1. trigonal In3P2As (P3m1): GFN1-xTB (tight binding) average volume per atom 27.0 Å^3/atom
2. wurtzite InSb (P63mc): PBE lowest zone-center optical phonon frequency (negative if imaginary) 28.82 cm-1
3. tetragonal intermetallic IrNi (P4/mmm), using the CoNi cell parameters: PET-OMat-S (machine-learned potential) compression modulus 592 GPa
4. NiGeAs (F-43m): MACE-MPA-0 (machine-learned potential) average volume per atom 16.7 Å^3/atom
5. Mn6IrPt (P-6m2): MACE-MPA-0 (machine-learned potential) compression modulus 103 GPa
6. α-sodium hydroxide (Cmcm), relaxed from Cmcm: r2SCAN formation enthalpy -1.46 eV atom⁻¹ [experiment: formation enthalpy = -422.46 kJ/mol (α)]
7. CsBaI3 (Pm-3m): PBEsol calculated Eg (direct) 3.635 eV
8. monoclinic SnGeSi6 (Pm), uniaxial [010] strain of -0.75%: HSE06 (remark: doubtful: the step to a band edge, which was taken from another method's bands, may not hold here) calculated Eg (direct) 0.839 eV
9. Bi2FeAlO6 (C2/m): AM05 formation enthalpy -1.59 eV atom⁻¹
10. α-cristobalite-like carbon dioxide, under biaxial strain of -3.6% in the (001) plane: PBEsol average volume per atom 7.2 Å^3/atom [experiment: unstrained CO2 (Pa-3): volume = 14.82 Å³/atom (150 K, diffraction)]
11. wurtzite gallium nitride (P6_3mc): GW (G0W0@LDA) calculated Eg (direct) 2.933 eV [experiment: band gap = 3.5 eV (bulk)]
12. Sn3SiC2 (P3m1), on the lattice of Ge3SiC2: PBEsol density of states N(E) averaged over approximately EF ± 0.2 eV 0.327 states/eV per atom
13. zincblende gallium antimonide, under biaxial strain of +3% in the (001) plane: PBE average volume per atom 31.3 Å^3/atom
14. tetragonal BaO2 (I4/mmm): PBEsol cell parameter a 3.773 angstrom, calculated density 5.849 g cm⁻³, ⟨dNN⟩ 1.864 angstrom [experiment: a = 5.384 Å (CaC2 type, larger face-centred tetragonal cell), density = 5.43 g/cm³ (tetragonal)]
15. monoclinic Ti7HfSi7Ge (Pm), (001)-plane biaxial strain: +4.5%, cell clamped out of plane: PBEsol density of states N(E) averaged over approximately EF ± 0.4 eV 0.467 states/eV per atom, strain-induced change in total energy 61.32 meV per atom, ⟨σ∥⟩ (tension positive) 13.22 GPa
16. rhombohedral CTi3O8 (R3m): PBEsol calculated density 1.994 g cm⁻³, ⟨dNN⟩ 1.612 angstrom, cell parameter a 5.414 angstrom, lattice constant c 27.91 angstrom, mean bond length between the Ti site and its 4 nearest neighbours 1.796 angstrom
17. monoclinic InGaAl2O6 (indium gallium aluminum oxide) (Cm), under biaxial strain of +1.5% in the (010) plane: LDA strain-induced change in total energy 5.276 meV per atom, ⟨σ∥⟩ (tension positive) 5.216 GPa
18. rocksalt scandium monosulfide (Fm-3m): r2SCAN compression modulus 106 GPa
19. hexagonal intermetallic HfCu (P-6m2): MACE-MPA-0 (machine-learned potential) formation enthalpy 0.16 eV atom⁻¹
20. monoclinic LiAgV2O6 (lithium silver vanadium oxide) (C2/c): r2SCAN calculated Eg sampled on the k-grid (possibly larger than the full-zone gap, set to 0 when less than 0.1 eV) 1.89 eV
21. 3R-MoSSe, uniaxial [11-20] strain of -1%: PBE+D3(BJ) (remark: without LO-TO splitting) highest Γ-point phonon frequency 439 cm-1 [experiment: MoSSe (Janus 2H-type monolayer, P3m1): highest zone-centre phonon = 444 cm⁻¹ (monolayer, 10 K, Raman)]
22. Fe3Co4Ni2Sn3 (P-3m1): LDA (remark: doubtful: it includes the strain energy of another functional's geometry) formation enthalpy 0.03 eV atom⁻¹
23. CuAu-ordered GaAlN2 (P-4m2): TASK electron band mass 0.27 m0
24. monoclinic W2MoSi6 (tungsten molybdenum silicide) (C2/m), under biaxial strain of -1% in the (010) plane: PBEsol density of states N(E) averaged over approximately EF ± 0.2 eV 0.083 states/eV per atom, strain-induced change in total energy 4.610 meV per atom, ⟨σ∥⟩ (tension positive) -5.508 GPa